Simulation summary

Task: estimate the SevenNet-l3i5 (machine-learned potential) result for Ag2CuAl2 in R3m.
Answer: volume 16 Å³/atom

Experimentally, YSe (Fm-3m) has a volume of 23.19 Å³/atom (diffraction).
Task: estimate the PET-OMAD-S (machine-learned potential) result for rock-salt YSe in Fm-3m.
Answer: volume 23 Å³/atom

Task: estimate the MACE-MPA-0 (machine-learned potential) result for hafnium nickel silicide (HfNiSi) in R3̄m.
Answer: volume 16 Å³/atom

Q: What does DFT-r2SCAN give for In₂SbBi in I4̄2d?
A: The volume is 37 Å³/atom.

Task: estimate the DFT-r2SCAN result for intermetallic Ba₂SnBi₂ in Immm.
Answer: volume 38 Å³/atom

Q: What does DFT-r2SCAN give for intermetallic Ti₄MoNi in P4/mmm?
A: The volume is 15 Å³/atom.

Task: estimate the EAM (force field) result for intermetallic FeAu₄ in I4/mmm.
Answer: volume 16 Å³/atom

Task: estimate the Stillinger-Weber (force field) result for CdHg6SeTe2S4 in Cm.
Answer: volume 28 Å³/atom

Q: What does r2SCAN+D3(BJ) give for Zr₃SSe₃Te₂ in Cm?
A: The volume is 27 Å³/atom.

Experimentally, PdCu3 (P4/mmm) has a volume of 12.50 Å³/atom (diffraction).
Task: estimate the MACE-MPA-0 (machine-learned potential) result for intermetallic PdCu₃ in P6₃/mmc.
Answer: volume 13 Å³/atom

Q: What does r2SCAN+rVV10 give for TlAu3O6 in C2/m?
A: The volume is 14 Å³/atom.

Task: estimate the DFT-PBEsol result for intermetallic Mn₂FePtNi₄ in Cmmm (remark: doubtful: it relaxed to a cell whose proportions differ from the given one's by over 8%).
Answer: volume 12 Å³/atom

Q: What does PET-OMAD-S (machine-learned potential) give for zirconium niobium silicide (ZrNbSi) in Pnma?
A: The volume is 18 Å³/atom.

Q: What does PET-OMat-S (machine-learned potential) give for intermetallic Ca₄In₃ in R3̄?
A: The volume is 30 Å³/atom.

Q: What does DFT-PBEsol give for cadmium lead tin sulfide (Cd₃Pb₂Sn₃S₈) in Pmm2?
A: The volume is 23 Å³/atom.

Task: estimate the DFT-r2SCAN result for intermetallic WPt₃ in P6₃/mmc.
Answer: volume 15 Å³/atom

Q: What does PET-MAD-S 1.6 (machine-learned potential) give for intermetallic PtAg₂ in P2/m?
A: The volume is 17 Å³/atom.

Task: estimate the DFT-PBEsol result for intermetallic LaYNiCu in Amm2.
Answer: volume 21 Å³/atom

Task: estimate the DFT-r2SCAN result for In₃GaP₂Sb₂ in R3m.
Answer: volume 29 Å³/atom

Q: What does DFT-r2SCAN give for intermetallic HfPd₂Cu in Pmmn?
A: The volume is 15 Å³/atom.

Q: What does PBEsol+D3(BJ)+U give for intermetallic CaMg₆Gd in P6̄m2?
A: The volume is 24 Å³/atom.

Task: estimate the r2SCAN+rVV10 result for ordered RbI₀.₂₅Cl₁.₇₅ in Amm2.
Answer: volume 36 Å³/atom

Task: estimate the PET-OMAD-S (machine-learned potential) result for iridium germanide (IrGe₂) in Fm3̄m.
Answer: volume 17 Å³/atom

Q: What does DFT-r2SCAN give for CsRbKCdF₅ in Imm2?
A: The volume is 20 Å³/atom.

Q: What does PET-OMat-S+D3(BJ) (machine-learned potential) give for AsSeCl in C2/m?
A: The volume is 24 Å³/atom.

Q: What does EAM (force field) give for intermetallic AuCu₅ in Cmmm?
A: The volume is 13 Å³/atom.

Task: estimate the PET-MAD-S 1.6 (machine-learned potential) result for Ru5Ni2 in R-3m.
Answer: volume 13 Å³/atom

Task: estimate the SevenNet-l3i5 (machine-learned potential) result for intermetallic V₅WRu₄ in P4/mmm.
Answer: volume 14 Å³/atom

Task: estimate the DFT-HSE06 result for Ba₃Sr₃Mg₃Zn₂HgN₃ in Pmmm.
Answer: volume 26 Å³/atom

Q: What does PET-OMAD-S (machine-learned potential) give for Mg₂Zn₂SnHg₃Te₈ in C2?
A: The volume is 34 Å³/atom.

Task: estimate the DFT-r2SCAN result for magnesium cadmium copper silicide (Mg₃CdCu₆Si₂) in P3m1.
Answer: volume 14 Å³/atom

Q: What does DFT-PBEsol give for intermetallic Mg₂CoSn in P6₃/mmc?
A: The volume is 18 Å³/atom.